Relaxed structures from a DFT study of InGaZnO4 (R3m) with Se on 1.56% of the O sites (7.7×10²⁰ cm⁻³); crystal with Ga and Zn in separate layers, periodic array of neutral dopants, site beside 1 Ga and 3 Zn, at the undoped r2SCAN lattice

They can include metastable forms, forms that only their symmetry keeps from distorting, and reference structures, such as a clean host or a free molecule. Many lattices were held, and may come from another functional.

A doped cell (16 Ga, 16 In, 63 O, 1 Se and 16 Zn atoms), relaxed in r2SCAN on the undoped crystal's lattice:
112
Lattice="-6.6213 3.8228 8.5883 6.6213 3.8228 8.5883 0 7.6456 -8.5883" pbc="T T T"
O 0.031 7.664 -5.977
O 0.018 3.837 -4.093
O 1.651 6.667 -4.093
O -3.289 9.565 -4.093
O -0.021 9.565 -4.093
O 3.328 9.567 -4.111
O -1.655 6.69 -4.024
In 0.013 7.653 -2.998
O 0.008 5.73 -1.96
O -1.655 8.61 -1.96
O 1.678 8.614 -1.988
Zn -3.301 5.74 0.005
Zn -0.009 5.74 0.005
Zn -1.655 8.59 0.005
Zn 1.678 8.615 -0.016
Se 4.966 10.513 0.304
O -1.655 4.76 0.54
O -3.327 7.655 0.54
O 0.016 7.655 0.54
O 0.053 1.977 0.563
O 1.654 4.779 0.562
O 3.28 7.567 0.563
O -4.882 10.526 0.563
O -1.655 10.512 0.563
O 1.572 10.526 0.563
Ga 0.008 1.912 2.534
O -1.655 2.853 2.488
O 1.664 2.87 2.546
Ga -1.655 4.771 2.512
Ga 1.648 4.783 2.522
O -3.301 5.74 2.472
O -0.01 5.74 2.472
O 3.313 5.725 2.546
Ga -3.317 7.649 2.512
Ga 0.006 7.649 2.512
Ga 3.314 7.639 2.534
O -4.978 8.608 2.488
O -1.655 8.59 2.472
O 1.667 8.608 2.488
Ga -4.962 10.519 2.534
Ga -1.655 10.504 2.522
Ga 1.651 10.519 2.534
O -3.304 11.475 2.546
O -0.007 11.475 2.546
O 4.966 8.565 2.611
O 3.279 11.487 2.611
Ga 4.966 10.513 2.68
O -4.923 4.803 4.452
O -1.655 4.779 4.462
O 1.613 4.803 4.452
O 4.966 4.759 4.477
O -3.31 7.645 4.462
O 0 7.645 4.462
O 3.293 7.66 4.495
O -1.655 10.463 4.452
O 1.659 10.49 4.495
O -0.017 13.39 4.477
In 1.637 2.868 5.485
In -3.302 5.739 5.537
In -0.009 5.739 5.537
In 3.3 5.749 5.485
In -1.655 8.591 5.537
In -3.319 11.452 5.485
In 0.008 11.452 5.485
In -1.655 2.875 5.563
In -4.96 8.598 5.563
In 1.649 8.598 5.563
In 4.966 8.586 5.591
In 3.298 11.476 5.591
O 3.231 3.869 6.511
O -1.655 12.332 6.511
O -3.308 3.835 6.602
O -0.002 3.835 6.602
O -4.954 6.686 6.602
O -1.655 6.69 6.609
O 1.643 6.686 6.602
O 4.966 6.664 6.601
O -3.301 9.549 6.602
O -0.01 9.549 6.602
O 3.303 9.553 6.629
O 1.633 12.437 6.601
Zn -6.3 4.009 8.437
Zn 2.989 4.009 8.437
Zn -1.655 12.053 8.437
Zn -3.256 3.838 8.559
Zn -0.055 3.838 8.559
Zn -4.925 6.73 8.559
Zn -1.655 6.69 8.578
Zn 1.615 6.73 8.559
Zn 4.966 6.663 8.572
Zn -3.325 9.502 8.559
Zn 0.014 9.502 8.559
Zn 1.632 12.437 8.572
O -3.308 5.736 9.145
O -0.002 5.736 9.145
O -1.655 8.599 9.145
O 3.258 5.8 9.152
O 1.656 8.602 9.151
O 0.03 11.39 9.152
Ga -3.305 5.737 11.118
Ga -0.006 5.737 11.118
Ga 3.303 5.734 11.122
O -1.655 6.69 11.074
O 1.647 6.693 11.134
Ga -1.655 8.595 11.118
Ga 1.663 8.606 11.11
O -0.002 9.548 11.134
Ga -0.004 11.462 11.122
In 1.674 6.691 14.073
In 0.01 9.572 14.073
In -1.655 6.69 14.181
O 0.079 7.692 15.099

A doped cell (16 Ga, 16 In, 63 O, 1 Se and 16 Zn atoms), relaxed in r2SCAN on the undoped crystal's lattice:
112
Lattice="-6.6213 3.8228 8.5883 6.6213 3.8228 8.5883 0 7.6456 -8.5883" pbc="T T T"
O 0 7.664 -6.066
O 0 3.774 -4.178
O -1.698 6.714 -4.178
O 1.698 6.714 -4.178
O -3.328 9.557 -4.116
O 3.328 9.557 -4.116
In 0 7.757 -3.224
O -1.668 8.632 -2.01
O 1.668 8.632 -2.01
Se 0 5.734 -1.725
Zn -1.632 8.597 -0.047
Zn 1.632 8.597 -0.047
Zn 0 11.462 0.002
O 0 1.936 0.531
Zn 0 5.734 0.52
O -3.29 7.633 0.531
O 3.29 7.633 0.531
O -4.976 10.507 0.541
O -1.654 10.498 0.543
O 1.654 10.498 0.543
O 4.976 10.507 0.541
O -1.726 4.738 0.674
O 1.726 4.738 0.674
O 0 7.727 0.674
Ga 0 1.931 2.489
O -1.664 2.843 2.548
O 1.664 2.843 2.548
O -3.336 5.739 2.548
O 3.336 5.739 2.548
Ga -3.294 7.636 2.489
Ga 3.294 7.636 2.489
O -4.95 8.592 2.522
O -1.672 8.62 2.548
O 1.672 8.62 2.548
O 4.95 8.592 2.522
Ga -4.952 10.521 2.484
Ga -1.654 10.519 2.519
Ga 1.654 10.519 2.519
Ga 4.952 10.521 2.484
O -3.294 11.478 2.462
O 0 11.471 2.485
O 3.294 11.478 2.462
Ga -1.709 4.747 2.608
Ga 1.709 4.747 2.608
O 0 5.734 2.56
Ga 0 7.708 2.608
O 0 1.994 4.455
O -4.975 4.763 4.473
O -1.653 4.78 4.517
O 1.653 4.78 4.517
O 4.975 4.763 4.473
O -3.239 7.604 4.455
O 0 7.643 4.517
O 3.239 7.604 4.455
O -1.647 10.528 4.473
O 1.647 10.528 4.473
O 0 13.38 4.466
In -4.869 8.545 5.364
In 4.869 8.545 5.364
In 0 11.476 5.543
In -1.674 2.876 5.569
In 1.674 2.876 5.569
In -3.312 5.714 5.569
In 0 5.734 5.609
In 3.312 5.714 5.569
In -1.638 8.612 5.569
In 1.638 8.612 5.569
In -3.304 11.472 5.552
In 3.304 11.472 5.552
O -3.325 3.814 6.62
O 0 3.82 6.622
O 3.325 3.814 6.62
O -4.945 6.664 6.578
O -1.658 6.691 6.622
O 1.658 6.691 6.622
O 4.945 6.664 6.578
O -3.277 9.552 6.578
O 0 9.574 6.62
O 3.277 9.552 6.578
O -1.65 12.427 6.606
O 1.65 12.427 6.606
Zn -4.958 6.713 8.541
Zn 4.958 6.713 8.541
Zn -3.327 9.539 8.541
Zn 3.327 9.539 8.541
Zn -3.303 3.827 8.587
Zn 3.303 3.827 8.587
Zn -1.661 6.693 8.59
Zn 1.661 6.693 8.59
Zn 0 9.548 8.587
Zn -1.668 12.417 8.562
Zn 1.668 12.417 8.562
O -3.323 5.742 9.131
O 0 5.734 9.133
O 3.323 5.742 9.131
O -1.668 8.608 9.131
O 1.668 8.608 9.131
O 0 11.481 9.129
Ga -3.304 5.732 11.107
Ga 0 5.734 11.105
Ga 3.304 5.732 11.107
O -1.653 6.689 11.073
O 1.653 6.689 11.073
Ga -1.65 8.597 11.107
Ga 1.65 8.597 11.107
O 0 9.538 11.05
Ga 0 11.453 11.073
In -1.649 6.686 14.131
In 1.649 6.686 14.131
In 0 9.55 14.14
O 0 7.639 15.194
Zn 0 7.66 17.15
